When AgTeF6 (space group Fm-3m) is calculated with DFT (LDA), the formation energy is -1.82 eV per atom. We ran PET-OMAD-S (machine-learned potential) on ordered CdS0.6Te0.4 (space group R3m, No. 160) and found that its formation energy is -0.49 eV per atom. We ran MACE-MPA-0 (machine-learned potential) on Ga4B2As3Sb3 (space group P3m1, No. 156) (+1.5% (0001) biaxial strain, out-of-plane dimension fixed) and found that its energy relative to the unstrained cell is 3.832 meV/atom and its mean in-plane stress, positive in tension is 1.735 GPa. We ran DFT (r2SCAN) on Co2Zn2Ge (space group P-3m1, No. 164) ([11-20] axis strained uniaxially by -2.4%) and found that its lowest optical phonon at the zone centre (negative if imaginary) is 116.5 cm⁻¹. When Cd3Sc3Bi3SeS2 (space group Cm, No. 8) is calculated with DFT-PBEsol, the formation energy is -0.44 eV per atom. When HfTi2Mo (space group Immm) (on the lattice of HfTi2Cr) is calculated with DFT-PBEsol (remark: without LO-TO splitting), the highest zone-center phonon frequency is 255 cm⁻¹. We ran SevenNet-0 (machine-learned potential) on La2Au (space group Fm-3m, No. 225) and found that its formation energy is -0.52 eV per atom. We ran GFN1-xTB (tight binding) on WMoS4 (space group P-6m2) (-3% uniaxial strain along [11-20], other dimensions held) (remark: doubtful: it relaxed to a cell whose proportions differ from the given one's by over 8%; without LO-TO splitting) and found that its highest zone-center phonon frequency is 455 cm⁻¹. When MgZn3O4 (space group P3m1) (+0.75% uniaxial strain along [0001]) is calculated with PBE0, the calculated smallest direct gap is 3.604 eV. In the lab, MgZn3O4 (alloy, P63mc) shows a band gap of 3.83 eV (film, optical absorption). We ran hybrid DFT (HSE06) on InAl3As2Sb2 (space group R3m, No. 160) (at 1.5 GPa) and found that its lowest optical phonon at the zone centre (negative if imaginary) is 42.14 cm⁻¹. We ran hybrid DFT (HSE06) on Y2BiSbS6 (space group Pm, No. 6) (remark: doubtful: it includes the strain energy of another functional's geometry) and found that its energy of mixing from YSbS3 and YBiS3 in the P21/m structure is -0.369 meV/atom. When Al5P4As (space group I-4) (at 2 GPa) is calculated with DFT-PBEsol (remark: without LO-TO splitting), the highest zone-center phonon frequency is 444 cm⁻¹.